{"formula": "ZnSnN2 (zinc tin nitride)", "sg": "R-3m", "xc": "PET-OMAD-S+D3(BJ) (machine-learned potential)", "ΔE_f [eV atom⁻¹]": 0.03}
{"formula": "CaZrO3 (calcium zirconium oxide)", "sg": "R-3", "xc": "WC", "remark": "doubtful: it includes the strain energy of another functional's geometry", "ΔE relative to Pm-3m [meV atom⁻¹]": -181.1}
{"formula": "Cs2NaBiI6", "sg": "Fm-3m", "case": "+0.75% biaxial strain in the (111) plane", "xc": "DFT (r2SCAN)", "remark": "doubtful", "directional harmonic mean hole mass ⟨1/m_h*⟩⁻¹ [m0]": 1.023}
{"formula": "Sr2ZrTiO6 (strontium zirconium titanium oxide)", "sg": "P4mm", "xc": "DFT (PBEsol)", "remark": "doubtful", "lowest zone-centre optic mode frequency (negative when imaginary) [cm^-1]": -115.7}
{"formula": "Be-Pd compound Be5Pd", "sg": "F-43m", "case": "+0.5% biaxial strain in the (110) plane", "xc": "DFT (PBE)", "atomic volume [Å^3/atom]": 9.0}
{"formula": "Cu-Ni-Sn compound Cu2NiSn", "sg": "Amm2", "case": "+2.25% uniaxial strain along [100], other dimensions held", "xc": "DFT (PBEsol)", "nearest-neighbor distance averaged over all atoms [angstrom]": 2.573, "shortest Cu–X distance (X in the first shell) [angstrom]": 2.518, "longest center-to-vertex distance in the Cu coordination polyhedron [angstrom]": 2.912}
{"formula": "Y2In2AlN5 (yttrium indium aluminum nitride)", "sg": "R-3m", "case": "+3% biaxial strain in the (0001) plane", "xc": "DFT (PBEsol)", "calculated energy gap [eV]": 1.09}
{"formula": "Ti2N2O", "sg": "Cmc21", "xc": "DFT (PBEsol)", "remark": "without LO-TO splitting", "highest optical phonon frequency at Γ [cm^-1]": 870}
{"formula": "Lu-In compound LuIn3", "sg": "Pm-3m", "xc": "DFT-LDA", "remark": "without LO-TO splitting", "highest optical phonon frequency at Γ [cm^-1]": 148}
{"formula": "SnGeN2", "sg": "P21/c", "xc": "DFT (PBE)", "average Sn-site bond length (4 nearest neighbors) [angstrom]": 2.504}
{"formula": "Fe-Co-Au compound FeCoAu", "sg": "Pmm2", "xc": "DFT (PBE)", "net magnetic moment μ [μ_B/atom]": 1.50}
{"formula": "Pb3S2Te", "sg": "Cmmm", "xc": "r2SCAN+rVV10", "calculated energy gap [eV]": 0.40}
{"formula": "orthorhombic CdP2", "experiment": "a = 9.9, b = 5.408, c = 5.171 Å (diffraction, on the paper's own axes), density = 4.18 g/cm³ (α, single crystal, X-ray)", "xc": "DFT (PBEsol)", "length of lattice vector a [angstrom]": 9.867, "b [angstrom]": 5.389, "lattice parameter c [angstrom]": 5.157, "mass per unit volume [g/cc]": 4.224, "nearest-neighbor distance averaged over all atoms [angstrom]": 2.291}
{"formula": "Li2NbBiO6 (lithium niobium bismuth oxide)", "sg": "R3", "case": "+4.5% biaxial strain in the (0001) plane", "xc": "optB88-vdW", "remark": "doubtful", "electron effective mass m* [m0]": 0.72}
{"formula": "Y2GaInN4 (yttrium gallium indium nitride)", "sg": "R3m", "xc": "DFT (PBEsol)", "remark": "doubtful", "⟨ε_∞⟩": 10.24, "mean long-wavelength refractive index": 3.200}
{"formula": "Co-Ag-Bi compound CoAgBi4", "sg": "P21/c", "xc": "DFT (PBE)", "atomic volume [Å^3/atom]": 26.4}